Computed values

formula & space group & lab value & method & remark & compression modulus [GPa] \\
\hline
CaCd₃Ge & P4/nmm & - & PET-MAD-S 1.6 (machine-learned potential) & - & 49 \\
lithium aluminum disulfide (LiAlS₂) & R3m & - & PBE & - & 39 \\
Ta₂NbWMo₂ & Cmm2 & - & PET-OMat-S (machine-learned potential) & - & 223 \\
rock-salt lead selenide & - & bulk modulus = 47.7 GPa (cubic, from elastic constants) & optB88-vdW & - & 45 \\
ScAlO3 & Imma & ScAlO3 (orthorhombic perovskite, Pnma): bulk modulus = 218 GPa (298 K) & SevenNet-l3i5 (machine-learned potential) & - & 199 \\
Sr₂Ni₂SiGe & Pmm2 & - & PET-OMat-S (machine-learned potential) & - & 62 \\
ScInN₂ & P3m1 & - & PET-MAD-S 1.6 (machine-learned potential) & - & 133 \\
YCu & Pm-3m & bulk modulus = 70.1 GPa (single crystal, from measured single-crystal elastic constants) & PBEsol & - & 79 \\
K₅NaAu₂O₂ & I4/mmm & - & MACE-MPA-0 (machine-learned potential) & - & 21 \\
ScInGaAlSe₆ & R3 & - & PET-OMAD-S (machine-learned potential) & - & 70 \\
TiSnSe₄ & Imma & - & PET-OMat-S (machine-learned potential) & - & 32 \\
gallium phosphide (GaP) & - & bulk modulus = 89.3 GPa & PBEsol & - & 85 \\
BeHg₃Zn₂S₆ & Cm & - & SevenNet-0+D3(BJ) (machine-learned potential) & - & 64 \\
Sr & Fm-3m & bulk modulus = 12.1 GPa & MACE-MPA-0 (machine-learned potential) & - & 14 \\
WTiRu₂O₈ & Cmm2 & - & PET-MAD-S 1.6 (machine-learned potential) & - & 234 \\
In₅GaAsN₅ & Cm & - & MACE-MPA-0 (machine-learned potential) & - & 101 \\
Ni₂MnFe & P4/mmm & - & PET-OMat-S (machine-learned potential) & - & 84 \\
Sc4Al3Cu & Im-3m & - & MACE-MPA-0 (machine-learned potential) & - & 81 \\
Si₅C₂Ge₃ & I-4m2 & - & PET-OMAD-S (machine-learned potential) & - & 112 \\
Ga₄PSb₃ & Amm2 & - & PET-OMAD-S (machine-learned potential) & - & 54 \\
LiNbO3-type manganese metastannate & - & MnSnO3 (perovskite structure, Pnma): bulk modulus = 196 GPa (powder, isothermal, zero-pressure value from 7-20 GPa data, derivative assumed 4, static compression) & rigid-ion Morse (force field) & not the ground state & 166 \\
Ti7NbC4 & R3m & - & SevenNet-l3i5 (machine-learned potential) & - & 124 \\
CdZn₃S₂Te₂ & Cmm2 & - & Stillinger-Weber (force field) & - & 74 \\
BaSrZrRuO6 & F-43m & - & MACE-MPA-0 (machine-learned potential) & - & 162 \\
Ba2HgBi2 & Ibam & - & MACE-MPA-0 (machine-learned potential) & - & 23 \\
Y2Ni2SiTe & R3m & - & LDA & - & 105 \\
AlIn₃O₆ & R3 & - & PBE & - & 163 \\
lithium gallate (LiGaO₂) & P4/mmm & - & MACE-MPA-0 (machine-learned potential) & - & 171 \\
LaSi₂NbO₈ & I-4m2 & - & SevenNet-l3i5 (machine-learned potential) & - & 165 \\
PtAuIn4 & R-3m & - & MACE-MPA-0 (machine-learned potential) & - & 65 \\
Li6AgZn & R-3m & - & PET-OMat-S (machine-learned potential) & - & 24 \\
VMoW₂O₁₀ & Cm & - & MACE-MPA-0 (machine-learned potential) & - & 154 \\